{"formula": "rhombohedral MgN2", "sg": "R-3m", "case": "spin-orbit: if heavy", "xc": "linear response in r2SCAN", "electron-phonon coupling λ": 0.55}
{"formula": "orthorhombic Ta2ZrC3", "sg": "Immm", "xc": "linear response in r2SCAN", "electron-phonon coupling λ": 0.71}
{"formula": "orthorhombic NbGe", "sg": "Pnma", "case": "spin-orbit: if heavy", "xc": "linear response in r2SCAN", "electron-phonon coupling λ": 1.20}
{"formula": "tetragonal CuNb3", "sg": "P4/nmm", "case": "spin-orbit: if heavy", "xc": "linear response in r2SCAN", "electron-phonon coupling λ": 0.75}
{"formula": "trigonal AlMg2N2", "sg": "P-3m1", "case": "spin-orbit: if heavy", "xc": "linear response in r2SCAN", "electron-phonon coupling λ": 0.27}
{"formula": "Ti3Nb2CN4", "sg": "R-3m", "xc": "linear response in r2SCAN", "electron-phonon coupling λ": 1.07}
{"formula": "orthorhombic V3TiGe2Si6", "sg": "C222", "case": "spin-orbit: if heavy", "xc": "linear response in r2SCAN", "electron-phonon coupling λ": 0.28}
{"formula": "Mo3Tc2Si3", "sg": "Ibam", "case": "spin-orbit: if heavy", "xc": "linear response in r2SCAN", "electron-phonon coupling λ": 1.00}
{"formula": "tetragonal Hg2Au2ThRa5", "sg": "P4/mmm", "xc": "linear response in PBEsol", "electron-phonon coupling λ": 0.65}
{"formula": "MoB", "sg": "P21/m", "case": "spin-orbit: if heavy", "xc": "linear response in r2SCAN", "electron-phonon coupling λ": 0.87}
{"formula": "β-elemental gallium", "experiment": "electron–phonon coupling constant 0.97 (by tunnelling)", "xc": "linear response in r2SCAN", "remark": "relaxed again into space group Cmcm", "electron-phonon coupling λ": 1.03}
{"formula": "cubic Cu2LiGe", "sg": "Fm-3m", "xc": "linear response in r2SCAN", "electron-phonon coupling λ": 0.37}
{"formula": "trigonal AlGaAg", "sg": "P3m1", "case": "spin-orbit: if heavy", "xc": "linear response in r2SCAN", "electron-phonon coupling λ": 0.50}
{"formula": "La2CuGe3", "sg": "P-6m2", "xc": "linear response in r2SCAN", "electron-phonon coupling λ": 0.97}